When a Sc atom occupying a vanadium lattice site in orthorhombic VInO4 (1 in 6) is calculated with r²SCAN, the net spin moment of the cell is 2 μB and the largest spin moment on one atom is 0.819 μB.
When Al8PtCu3Ti4 [I4/mmm] is calculated with MACE-MPA-0 (machine-learned potential) (remark: doubtful: it relaxed to a cell whose proportions differ from the given one's by over 8%), the transverse speed of sound in a polycrystal is 3.414 km/s and the elastic Debye temperature is 462.6 K.
We ran r²SCAN on Al3IrHf3Si2(10-10) surface [P-62m] (17.0 Å film) and found that its mean distance to the nearest neighbour is 2.596 Å, its distance between the film's outermost nuclei is 15.72 Å and its shortest distance between two atoms is 2.506 Å.
We ran LDA on Co2Fe3(001) surface [I4/mmm] (14.1 Å film) and found that its net magnetic moment is 2.29 μB per atom.
When EuLi2GeS4(100) surface [I-42m] (6.5 Å film) is calculated with HSE, the ionization potential is 5.97 eV.
When neutral antisite Ti on the Ga sublattice in Ga3Ir2Ti3 [P-62m] (24-atom cell, from the pure elements) is calculated with GGA-PBEsol, the formation energy is 0.97 eV.
We ran PET-OMAD-S (machine-learned potential) on a Sc atom occupying an Y lattice site in Pd9Y2La [P4/mmm] (1 in 4) and found that its substitution energy is 0.08 eV.
We ran HSE on Ni4AgAl5 [P4/mmm] (remark: doubtful: it includes the strain energy of another functional's geometry) and found that its formation energy is -0.59 eV per atom.
We ran GGA-PBEsol on AuRbCsCl(11-20) surface [R3m] (12.0 Å film) and found that its surface energy is 0.20 J/m².
As measured, Cu2MnGe (tetragonal) has a saturation moment per atom of 0.71 μB (printed as average moment per Mn atom). When Cu2MnGe [Cmcm] is calculated with GGA-PBEsol, the net magnetic moment is 0.73 μB per atom.
When the (001) surface of YPdAl [Pnma] (7.7 Å film) is calculated with r2SCAN+D3(BJ)-ATM, the work function is 3.22 eV.
We ran DD-r2SCANH on an As atom occupying a Se lattice site (next to 4 Zn) in Zn2MgSSe2 [Imm2] (1 in 10) and found that its calculated widest gap near the Fermi level is 1.879 eV, its calculated gap between filled and empty levels is 1.326 eV, its net spin moment of the cell is 1 μB and its largest spin moment on one atom is 0.321 μB.
We ran r²SCAN on a (10-10) slab of Cr2W (about 8 Å thick) and found that its work function is 4.55 eV.
We ran optB88-vdW on Cu2Co3(10-11) surface [R-3m] (4.3 Å film) and found that its work function is 4.57 eV.
We ran v2-sregTM on the (10-10) surface of In2GaAs2Sb [P-3m1] (13.6 Å film) and found that its calculated band gap is 0.00 eV.
We ran MACE-MPA-0 (machine-learned potential) on TiScGe4(010) surface [Amm2] (7.5 Å film) and found that its surface energy is 1.40 J/m².
When Ac2S2Te(10-11) surface [P-3m1] (11.1 Å film) is calculated with rev-vdW-DF2 (remark: doubtful: it includes the strain energy of another functional's geometry), the surface energy is 1.00 J/m².
When a neutral S vacancy (site 1 of 4) in SnHfS2Te2 [P3m1] (36-atom cell) is calculated with MS-B86bl, the density of states within about 0.4 eV of the Fermi level is 0.410 states/eV per atom.
We ran WC on PtHfGe(001) surface [Pnma] (7.6 Å film) (remark: doubtful: it includes the strain energy of another functional's geometry) and found that its surface energy is 2.27 J/m².
We ran GAM on a Ga atom occupying a B lattice site in Co2ZrBSi [I4mm] (1 in 5) and found that its density of states within about 0.4 eV of the Fermi level is 0.608 states/eV per atom.
We ran HSE on Ga substituting for B in PdNi2B [Cmcm] (1 in 6) and found that its density of states within about 0.4 eV of the Fermi level is 0.376 states/eV per atom.
When a (010) slab of In2Sc3Se6 (about 12 Å thick (on the ordered crystal's own axes)) is calculated with r²SCAN, the work function is 4.98 eV.
We ran PBEsol+SOC on an ultrathin sheet of MnBr2 [P6_3mc] (1 layer) and found that its net magnetic moment is 1.67 μB per atom.
When the (010) surface of PtNi2Ag3O6 [C2/m] (9.0 Å film) is calculated with r²SCAN, the work function is 5.22 eV.
We ran r2SCAN+SOC on WP2 [Cmc2_1] and found that its density of states within about 0.4 eV of the Fermi level is 0.169 states/eV per atom.
We ran r²SCAN on NiCo6Ti5(001) surface [Immm] (17.8 Å film) and found that its density of states within about 0.2 eV of the Fermi level is 0.789 states/eV per atom.
When B4TeSe3S4 [P1] is calculated with rVV10 (remark: doubtful: the cell and its end members may not have kept one structure), the energy of mixing from BSeS and BTeS in the P-1 structure is 3.238 meV/atom.
We ran HSE03 on Cd5Se4Te(100) surface [I-4] (19.5 Å film) and found that its ionization potential is 5.91 eV.
We ran GGA-PBEsol on a (110) slab of MoTi2Mg (about 9 Å thick (on the ordered crystal's own axes), with Cd for the outermost Mg) and found that its calculated band gap is 0.00 eV.
Measurements on WLa2O6 (Pmn21) find a volume of 15.04 Å³/atom (298 K, diffraction). We ran GGA-PBEsol on WLa2O6 [Pmn2_1] and found that its volume is 14.8 Å³ per atom.
When FeCo(110) surface [Pm-3m] (9.9 Å film) is calculated with GGA-PBEsol, the density of states within about 0.2 eV of the Fermi level is 0.674 states/eV per atom, the spin polarisation near the Fermi level is -56.82 % and the largest spin moment on one atom is 2.834 μB.
When a Ti atom occupying a Hf lattice site (site 1 of 2) in TaHf4Se10 [P-1] (1 in 8) is calculated with r2SCAN+D3(BJ), the substitution energy is 0.78 eV.